crystal, space group, theory, remark, cell volume per atom [Å³/atom], lab value
CdSr2Si2O7, P-42_1m, r²SCAN, -, 14.9, -
MoCrAl, I4mm, PBE, doubtful, 14.2, -
Ti3Cd2O8, R-3m, PBEsol, -, 12.6, -
PtRb3O2, P4_2/mnm, SevenNet-0+D3(BJ) (machine-learned potential), -, 24.8, -
Ge4BiSb3Te10, Pm, r²SCAN, "doubtful: the k-mesh, or the interpolation on it, may be too coarse", 32.5, -
ordered PbS0.8Te0.2, C2/m, PBE, -, 28.5, -
ordered CdS0.5Se0.5, P3m1, vdW-DF-cx, -, 27.2, -
Pt4Se4Te3S, P3m1, PBE+D3(BJ), -, 21.1, -
Sb3GaSe2S2Te2, Cm, vdW-DF-C09, -, 26.5, -
α-Sn, Fd-3m, PBEsol, -, 35.1, volume 34.19 Å³/atom (diffraction)
vacancy-ordered double perovskite WCs2Cl6, -, r²SCAN, -, 30.2, "volume 29.87 Å³/atom (293 K, diffraction)"
Cu3Pt, P2/m, EAM (force field), doubtful: it relaxed to a cell whose proportions differ from the given one's by over 8%, 12.1, -
Ni3S2, R32, MACE-MPA-0 (machine-learned potential), -, 13.4, volume 13.50 Å³/atom (diffraction)
C16 NiZr2, -, PBE, -, 18.4, volume 18.32 Å³/atom (diffraction)
Cu2Ni5Co, Pm, PBEsol, -, 10.6, -
TiOF, R-3m, PBEsol, -, 9.9, -
ordered MgS0.5Se0.5, P-4m2, PBEsol, -, 24.3, -
GaIn3Te2Se2, Cm, PBE+D3(BJ), -, 31.3, -
Re3VZr2, P6_3/mmc, PBE, -, 17.3, -
β-TaNO, P2_1/c, PBE, -, 10.9, volume 10.76 Å³/atom (diffraction)
alpha-MoGe2, -, MACE-MPA-0 (machine-learned potential), -, 16.2, volume 15.65 Å³/atom (diffraction)
LiGeNO, Pca2_1, PBEsol, -, 10.9, -
ReW2S6, Cm, rev-vdW-DF2, -, 17.7, -
BiSbS3, C2/m, PET-OMAD-S+D3(BJ) (machine-learned potential), -, 23.2, -
HfTi3O8, Immm, PBEsol, -, 10.9, -
SiC7, P-43m, PBEsol, -, 6.8, -
SiO2, I-4, PBE, -, 16.6, "SiO2 (P3221): volume 12.58 Å³/atom (298 K, diffraction)"
CuCoGe2, Pmn2_1, r²SCAN, -, 13.7, -
Mg2Si2AsP3, C2, PET-OMat-S (machine-learned potential), -, 21.9, -
beta-InSe, P63/mmc, SevenNet-0+D3(BJ) (machine-learned potential), -, 29.8, -
SnSiGe2, Cm, LDA, -, 23.6, -
rocksalt BaSe, Fm-3m, SevenNet-0 (machine-learned potential), -, 36.8, volume 35.94 Å³/atom (diffraction)